Computed values

rhombohedral Ba6SrCa2Al6O18 (R-3m, no. 166) by r2SCAN -> bulk elastic modulus 100 GPa
triclinic In6Ga2SeS7 (P1, no. 1) by r²SCAN+rVV10 -> bulk elastic modulus 34 GPa
alpha-B2O3 by r2SCAN -> bulk elastic modulus 52 GPa; vs measured: B2O3 (Cmc21): bulk modulus 169 GPa (powder, synchrotron X-ray diffraction in a diamond anvil cell)
AgSc2AsTe2 (R-3m) by r²SCAN+rVV10 -> bulk elastic modulus 69 GPa
tetragonal Au2Zn3 (I4/mmm, no. 139) by r2SCAN -> bulk elastic modulus 122 GPa
orthorhombic Er4Pt3Ga (Pmm2, no. 25) by r2SCAN -> bulk elastic modulus 106 GPa
TaC (P63/mmc) by r2SCAN -> bulk elastic modulus 339 GPa; vs measured: TaC (Fm-3m): bulk modulus 330 GPa (298 K, isothermal)
CrB-type CaSi by PBEsol -> bulk elastic modulus 57 GPa
pyrochlore La2Hf2O7 by r2SCAN -> bulk elastic modulus 176 GPa
RbY2BiAl2Ti2O12 (Cm) by r2SCAN -> bulk elastic modulus 150 GPa
CaTaN2 (R-3m) by r2SCAN -> bulk elastic modulus 214 GPa
tetragonal Be5GeAs2Se4 (P-4m2, no. 115) by r²SCAN+rVV10 -> bulk elastic modulus 80 GPa
orthorhombic NiSeO4 (Cmcm, no. 63) by r²SCAN+U -> bulk elastic modulus 83 GPa
GeS2 (I-42d) by r2SCAN -> bulk elastic modulus 24 GPa; vs measured: GeS2 (amorphous): bulk modulus 13.5 GPa
chalcopyrite BeGeN2 by r2SCAN -> bulk elastic modulus 209 GPa
tetragonal Tl2InAlTe4 (P4/nbm, no. 125) by r²SCAN+rVV10 -> bulk elastic modulus 28 GPa
orthorhombic NiAlSi (Ima2, no. 46) by r2SCAN -> bulk elastic modulus 155 GPa
triclinic C29H4 (P-1, no. 2) by r²SCAN+rVV10 -> bulk elastic modulus 140 GPa
cristobalite-like BPO4 by r2SCAN -> bulk elastic modulus 64 GPa; vs measured: bulk modulus 56 GPa (powder, high-pressure X-ray diffraction)
trigonal YGeTaO6 (P312, no. 149) by r2SCAN -> bulk elastic modulus 172 GPa
Li8Mg4Hg3ZnP8 (P-4) by r2SCAN -> bulk elastic modulus 59 GPa
L10 FePd by r2SCAN -> bulk elastic modulus 179 GPa
hexagonal YWB4 (P6/mmm, no. 191) by r2SCAN -> bulk elastic modulus 242 GPa
rhombohedral Co2AlRh3Se2S6 (R-3m, no. 166) by r²SCAN+rVV10 -> bulk elastic modulus 104 GPa